Li8SrCdB4O12 (P2/m); PBE; density ρ: 2.970 g/cm^3; mean NN distance: 1.648 Å; unit cell dimension a: 8.376 Å; lattice parameter b: 3.523 Å; cell length c: 9.305 Å; cell angle beta (conventional cell): 91.85 degrees
Ti2MoPt (Fm-3m, #225); PET-OMat-S (machine-learned potential); aggregate compressional wave velocity V_P: 5.355 km s⁻¹; shear sound speed (polycrystalline): 2.811 km s⁻¹; Debye temperature from elastic wave velocities: 375.0 K
CuCoAl2 (P4/mmm, #123); r2SCAN; density of states within about 0.2 eV of the Fermi energy: 0.278 states/eV per atom; Fermi velocity averaged over the Fermi surface: 7.570 10⁵ m/s; spin polarisation in the vicinity of the Fermi level: -0.72 %; maximum atom-resolved spin moment: 0.795 Bohr magnetons
ScInN2 (Pmm2), -1.5% biaxial strain in the (001) plane; PBEsol; energy relative to the unstrained structure: 7.251 meV atom⁻¹; mean in-plane normal stress in the tension-positive convention: -6.390 GPa
PbCl2-type barium iodide, under biaxial strain of +4.5% in the (001) plane; PBEsol; energy relative to the unstrained structure: 19.60 meV atom⁻¹; mean in-plane normal stress in the tension-positive convention: 1.625 GPa
InGaAl2N4 (P-42m); PBE0; calculated band gap E_g: 3.84 eV
NbMnC (Pnc2, #30), +3.6% uniaxial deformation along [001]; SevenNet-0 (machine-learned potential); energy relative to the unstrained structure: 5.141 meV atom⁻¹; uniaxial stress σ (positive in tension): 4.038 GPa
4H-strontium manganite, under biaxial strain of -4.5% in the (0001) plane; PBE (remark: not the ground state); average volume per atom: 11.3 Å³/atom [measured: unstrained SrMnO3 (P63/mmc): volume = 11.64 Å³/atom (diffraction)]
La3FeAl2O9 (P4/mmm); MACE-MPA-0 (machine-learned potential); average volume per atom: 11.5 Å³/atom
Cd4S3Se (Pmm2, #25), under biaxial strain of +0.8% in the (001) plane; PBE; lowest zone-centre optic mode frequency (negative when imaginary): 42.82 cm^-1
GeSn4 (R-3m, #166); MACE-MPA-0 (machine-learned potential); Hill shear modulus: 10.41 GPa; modulus of elasticity (Hill average): 28.49 GPa; elastic tensor component C11: 50.31 GPa; elastic tensor component C12: 29.40 GPa; elastic tensor component C13: 27.21 GPa; elastic tensor component C33: 55.94 GPa
Cd5HgS2Se4 (P3m1), +2.4% biaxial strain in the (0001) plane; HSE06@PBE; calculated minimum direct band gap: 1.015 eV
Zn4SSe2Te (P3m1); SevenNet-0 (machine-learned potential); lowest zone-centre optic mode frequency (negative when imaginary): 35.60 cm^-1
H2ZnO2, ultrathin sheet, +0.5% equibiaxial in-plane strain; PBE+D3; energy relative to the unstrained structure: 0.224 meV atom⁻¹; mean in-plane stress (σ_xx + σ_yy)/2 (negative in compression): 0.412 N/m
NbRu3O8 (Cmmm, #65), under biaxial strain of +2% in the (100) plane; GFN1-xTB (tight binding); average volume per atom: 11.0 Å³/atom
HfVSiGe (Pmm2, #25); PBEsol; formation energy from the elements: -0.33 eV per atom
Fe2NCl (P3m1, #156), lattice fixed to that of Co2NCl; RPBE; magnetic moment: 1.25 Bohr magnetons per atom
LuFe6Ge3Si3 (P-6m2, #187), spin-paired calculation; PBEsol (remark: doubtful); density of states within about 0.4 eV of the Fermi energy: 1.264 states/eV per atom
Hf2Zr3C5 (R-3m, #166); PBE; unit cell dimension a: 3.313 Å; cell length c: 40.58 Å; density ρ: 8.921 g/cm^3; mean NN distance: 2.339 Å; shortest Hf nearest-neighbour distance: 2.329 Å; longest Hf–X distance (X = first-shell neighbor): 2.333 Å
CuAu-ordered GaAlAs2 (P-4m2, #115); PBEsol+D3(BJ); average volume per atom: 22.4 Å³/atom
GeSiO4 (P2_1/c, #14); PBEsol; unit cell dimension a: 5.120 Å; lattice parameter b: 4.322 Å; cell length c: 5.119 Å; density ρ: 5.287 g/cm^3; mean NN distance: 1.787 Å; cell angle beta (conventional cell): 114.0 degrees
SnSi3O8 (C2/m, #12), under biaxial strain of +2% in the (010) plane; PET-OMat-S (machine-learned potential); energy relative to the unstrained structure: 8.286 meV atom⁻¹; mean in-plane normal stress in the tension-positive convention: 6.856 GPa
HfSc3N4 (Pm-3m, #221), +3% uniaxial deformation along [001]; PBE; density of states within about 0.2 eV of the Fermi energy: 0.150 states/eV per atom; energy relative to the unstrained structure: 10.99 meV atom⁻¹; uniaxial stress σ (positive in tension): 9.788 GPa
iron platinum (P-6m2, #187), pressure: 8 GPa; SevenNet-0 (machine-learned potential); average volume per atom: 13.6 Å³/atom [measured: FePt (P4/mmm) at ambient pressure: volume = 13.80 Å³/atom (diffraction)]
Ca2AlTaO6 (P4/mmm, #123); SevenNet-l3i5+D3(BJ) (machine-learned potential); Hill shear modulus: 101.9 GPa; modulus of elasticity (Hill average): 257.6 GPa; elastic tensor component C11: 396.2 GPa; elastic tensor component C12: 99.36 GPa; elastic tensor component C13: 101.5 GPa; elastic tensor component C33: 263.6 GPa
InGaSbAs (R3m, #160); PBE; density ρ: 5.304 g/cm^3; mean NN distance: 2.590 Å; unit cell dimension a: 4.388 Å; cell length c: 21.47 Å; mean distance between the antimony site and the 4 closest atoms: 2.734 Å
Na3Li3Bi2 (P3m1); PET-MAD-S 1.6 (machine-learned potential); elastic tensor component C44: 9.03 GPa
CdHgSTe (P3m1, #156); AM05; average volume per atom: 29.5 Å³/atom
Ba3SnTi2O9 (Cmm2, #35); r2SCAN (remark: doubtful); CBM effective mass: 1.09 m0
Sn3Si4Ge7 (R3m, #160), R3m atomic arrangement with 14% mixed pairs; AM05; ΔE relative to the R3m ordered structure (29% unlike pairs): -0.158 meV atom⁻¹
Na2VAlO4 (C2/m, #12), opposite spins on successive (001) layers; HSE03; maximum atom-resolved spin moment: 1.556 Bohr magnetons
ScBi2AlO6 (R3, #146); SevenNet-l3i5 (machine-learned potential); bulk modulus B_0: 139 GPa